First-principles data

Compound, Space group, Case, Method, Calculated band gap [eV], measured
tantalum titanium vanadium carbide (Ta2TiVC4), #12, "[010] axis strained by +2.4%, remaining dimensions unchanged", PBE, 0.0, -
YCd3Si2, P6/mmm, -, PBEsol, 0.0, -
TiF2Cl2, #65, "biaxial ε_∥ = +0.5%, (010) plane", PBE0, 3.3, -
tantalum niobium selenide (TaNbSe5), #74, -, HSEsol, 0.0, -
defect chalcopyrite zinc indium selenide, -, "biaxial ε_∥ = +0.75%, (001) plane", HSE06, 2.0, unstrained ZnIn2Se4 (I-4): band gap 1.82 eV
gallium monophosphide (GaP), -, -, GW (G₀W₀@PBEsol), 2.1, "band gap 2.27 eV (zincblende, 300 K)"
Ga4Tl4S3Se5, #156, "biaxial ε_∥ = +2%, (0001) plane", PBE, 0.0, -
Zn2NBr, -, "two-dimensional (2D) nanosheet, +1% equibiaxial in-plane strain", PBEsol+SOC, 0.6, -
TiHfSrBaO6, #25, -, GW (G₀W₀@PBE), 4.3, -
gallium aluminum oxide (GaAlO3), #161, "biaxial ε_∥ = -0.5%, (0001) plane", PBEsol, 4.2, "GaAlO3 (alloy, R-3c): band gap 6.45 eV (film, XPS energy-loss onset)"
gamma-indium(II) selenide, -, uniaxial strain ε = +2.25% along [11-20], PBE+D3(BJ), 0.2, "unstrained InSe (γ, R3m): band gap 1.26 eV (single crystal, 300 K, direct)"
HfGe3O8, I4/mmm, -, PBE, 0.0, -